Calculations on ZrSi5Ge5C in Cm with LAK (remark: doubtful: it includes the strain energy of another functional's geometry) yield a ΔHf of 0.11 eV per atom.
Calculations on eta2-CuAl (started as P-1) with LDA yield a density ρ of 5.703 g/cm³, a mean distance to the closest neighbouring atom of 2.418 angstrom, an a-axis lattice constant of 11.84 angstrom, a b lattice parameter of 4.012 angstrom, a cell length c of 6.760 angstrom and an interaxial angle β in the conventional cell of 124.8 °. Measurements on it find a density of 5.31 g/cm³ (η).
With GFN1-xTB (tight binding), we obtain for WNb2ReS8 in P-6m2 a V/N of 16.6 Å^3/atom.
Calculations on BiPb2YO6 in Fm-3m with PBE yield a V/N of 15.8 Å^3/atom.
Calculations on AlTlMg2 in F-43m (on the lattice of Mg2TlIn) with r²SCAN yield a N(E) within ~0.2 eV of EF of 0.406 states/eV per atom.
Calculations on W3Ge2Si4 in Cm with PET-OMAD-S (machine-learned potential) yield a V/N of 13.9 Å^3/atom.
With HSE06, we obtain for BaSe3 in P-421m a calculated band gap Eg of 1.79 eV. When it is measured, the band gap is 1.6 eV (powder, optical absorption edge).
With TPSS, we obtain for GeSn4 in R-3m (remark: doubtful) a N(E) within ~0.2 eV of EF of 0.070 states/eV per atom.
With WC, we obtain for a sheet of PbCl2 a calculated band gap Eg of 2.96 eV.
Calculations on In3P2Sb in I-4m2 with LDA (remark: without LO-TO splitting) yield a highest phonon wavenumber at q = 0 (without LO–TO splitting) of 305 cm^-1. Experiment gives In3P2Sb (alloy, F-43m) a highest zone-centre phonon of 295 cm⁻¹ (film, room-temperature Raman scattering).
Calculations on ScInZn4O7 in P6_3/mmc (+2% biaxial strain in the (0001) plane) with r²SCAN yield an out-of-plane strain normal to (0001) of -1.603 %.
Calculations on cubic WC with PBEsol yield a V/N of 10.3 Å^3/atom. In the lab, WC (P-6m2) shows a volume of 10.32 Å³/atom (diffraction).
With PBE, we obtain for GaLiO2 in P4/mmm an a-axis lattice constant of 3.000 angstrom, a cell length c of 3.848 angstrom, a density ρ of 5.210 g/cm³ and a mean distance to the closest neighbouring atom of 1.924 angstrom. Measurements on GaLiO2 (orthorhombic, class 2mm, Pna21) find a density of 4.19 g/cm³.
Calculations on IrRuSi4 in R-3m with MACE-MPA-0 (machine-learned potential) yield a V/N of 15.5 Å^3/atom.
With PBE, we obtain for Pb6OTe5 in C2/m (+1.2% biaxial strain in the (001) plane) a strain energy per atom of 1.118 meV per atom and a mean in-plane stress σ∥ (positive = tensile) of 0.446 GPa.
With PET-OMAD-S (machine-learned potential), we obtain for NiAs-type BiNi (+2% uniaxial strain along [0001], other dimensions held) (remark: without LO-TO splitting) a highest phonon wavenumber at q = 0 (without LO–TO splitting) of 188 cm^-1.
Calculations on LiFeHf2O6 in R3 with PBE (remark: doubtful) yield a me* of 4.34 mₑ.
With r²SCANh, we obtain for PbCdSSe in Pmm2 (on the lattice of CdHgSSe) a calculated direct band gap of 1.837 eV.
Calculations on WC-type MoN with LDA yield a N(E) within ~0.2 eV of EF of 0.520 states/eV per atom and a ⟨vF⟩ of 6.507 10⁵ m/s.
Calculations on ordered W0.25Mo0.75S2 in Pmm2 with GFN1-xTB (tight binding) (remark: doubtful: it relaxed to a cell whose proportions differ from the given one's by over 8%; without LO-TO splitting) yield a highest phonon wavenumber at q = 0 (without LO–TO splitting) of 429 cm^-1.
With PBE, we obtain for Fe3Ni3AsP2 in Pm a ΔHf of -0.39 eV per atom.
With PBEsol, we obtain for ordered SnS1.5Se0.5 in Ima2 (+2% biaxial strain in the (001) plane, other dimensions held) a mean distance to the closest neighbouring atom of 2.606 angstrom, a minimum first-shell distance around Sn of 2.577 angstrom and a maximum first-shell Sn–neighbour separation r_max of 2.714 angstrom.
With LDA, we obtain for Ge2Si in P3m1 a Hill shear modulus of 59.64 GPa, a Young's modulus (Voigt–Reuss–Hill average) of 143.9 GPa, an elastic constant C11 of 169.3 GPa, an elastic constant C12 of 44.12 GPa and an elastic constant C13 of 32.54 GPa.
With GFN1-xTB (tight binding), we obtain for B6N5Sb in P-62m a Hill shear modulus of 67.17 GPa, a Young's modulus (Voigt–Reuss–Hill average) of 171.6 GPa, an elastic constant C11 of 697.6 GPa, an elastic constant C12 of 265.4 GPa and an elastic constant C13 of 6.18 GPa.